Calculations on the (101) surface of Zr2Si (I4/mcm) (10.3 Å film) with GGA-PBEsol yield a surface energy γ of 2.19 J m-2.
Calculations on an ultrathin sheet of ordered GaTe₀.₅Se₀.₅ (Cm, monoclinic) (1 layer thick) with PBE+D3(BJ) yield a theoretical electronic band gap of 1.30 eV. Experiment gives GaTe0.5Se0.5 (alloy, monoclinic, C2/m) a band gap of 1.8 eV (nanostructure, photoluminescence).
Calculations on the (100) AuCoSi₂ surface (Pmn2₁, orthorhombic) (film thickness 5.2 Å) with GGA-PBEsol yield an E_vac − EF of 4.65 eV.
Calculations on the (001) PdSiW surface (Pnma, orthorhombic) (film thickness 11.2 Å) with GGA-PBE yield an E_vac − EF of 4.60 eV.
With WC, we obtain for the (112̄0) AlInNSb surface (P3m1, trigonal) (film thickness 3.9 Å) a theoretical Eg (direct) of 1.506 eV.
With LDA, we obtain for PdS₆Ta₂ (C2/m, monoclinic) a volume per atom of 18.0 Å^3/atom. Experiment gives PdS6Ta2 (C2/m) a volume of 19.25 Å³/atom (diffraction).
With PBE0@PBE, we obtain for the (112̄0) Al₂As₃Ga surface (P3m1, trigonal) (film thickness 6.0 Å) a theoretical Eg (direct) of 1.876 eV.
With PBE+D2, we obtain for an ultrathin sheet of 3R-MoS₂ (R3m, rhombohedral) (1 layer thick) an ionization potential (IP) of 5.91 eV. Experiment gives MoS2 (2H monolayer, P63/mmc) an ionisation energy of 6.02 eV (monolayer, UPS).
With PET-OMat-S (machine-learned potential), we obtain for an ultrathin sheet of BiSbSnTe₄ (R3m, rhombohedral) (1 layer thick) (remark: doubtful: it includes the strain energy of another functional's geometry) a formation enthalpy of -0.21 eV atom⁻¹.
Calculations on the (0001) Co₂Fe₃ surface (R3̄m, rhombohedral) (film thickness 8.2 Å) with r²SCAN yield an average DOS within approximately ±0.2 eV of the Fermi level of 0.631 states/eV per atom, a DOS spin polarization near EF of -54.65 % and a maximum local spin moment of 2.893 Bohr magnetons.
Calculations on CaMg₂Sb₂ (P3̄m1, trigonal) with GGA-PBE yield a theoretical Eg (direct) of 1.399 eV.
Calculations on a sheet of GeScSbSe4 (R3m) (1 layer) with PBE+D3(BJ) yield an energy of cleavage of 0.40 J m-2.
With GGA-PBE, we obtain for AlO₄ScZn (R3m, rhombohedral) an electron effective mass of 0.40 m_0.
Calculations on the (010) ordered Al₀.₂₅Ga₀.₇₅N surface (Cm, monoclinic) (film thickness 6.4 Å) with GGA-PBE yield an EA of 3.92 eV.
Calculations on a neutral vacant nitrogen site in NZr (P6₃/mmc, hexagonal) (N-rich limit, 36-atom supercell) with GGA-PBE (remark: doubtful: it includes the strain energy of another functional's geometry) yield an energy of formation of 3.34 eV.
With r²SCAN, we obtain for phosphorus on the oxygen site (site 1 of 4) in ordered YTa₀.₅Nb₀.₅O₄ (C2, monoclinic) (1 in every 16 substituted) a net spin magnetization integrated over the cell of 1 Bohr magnetons and a maximum local spin moment of 0.391 Bohr magnetons.
Calculations on ordered In₀.₆Ga₀.₄ (I4/mmm, tetragonal) with PET-OMat-S (machine-learned potential) yield a formation enthalpy of 0.02 eV atom⁻¹.
Calculations on mercury on the aluminum site in ordered AlSb₀.₅As₀.₅ (P4̄m2, tetragonal) (doped with 5% mercury) with GGA-PBEsol (remark: doubtful) yield a net spin magnetization integrated over the cell of 0.492 Bohr magnetons and a maximum local spin moment of 0.051 Bohr magnetons.
Calculations on La₅O₉Y (P3m1, trigonal) with HSE06@PBE (remark: doubtful) yield a theoretical widest gap in the density of states around EF of 5.581 eV and a theoretical electronic gap between occupied and empty levels of 5.581 eV.
With PET-OMat-S (machine-learned potential), we obtain for HfPt₂Se₅Te (Cm, monoclinic) (remark: doubtful: it relaxed to a cell whose proportions differ from the given one's by over 8%) a B0 of 16 GPa.
With GGA-PBEsol, we obtain for C₂Mo₂P₃W₃ (P3m1, trigonal) an average DOS within approximately ±0.4 eV of the Fermi level of 0.380 states/eV per atom.
With HSE06@PBE, we obtain for the (0001) beta-Ge₃N₄ surface (film thickness 6.2 Å) an EA of 4.67 eV.
Calculations on the (001) gamma-CuTi surface (film thickness 11.7 Å) with GGA-PBEsol yield a surface energy γ of 2.73 J m-2.
With r²SCAN, we obtain for the (100) IrRh₂Sn surface (I4/mmm, tetragonal) (film thickness 7.9 Å) an average DOS within approximately ±0.2 eV of the Fermi level of 0.815 states/eV per atom.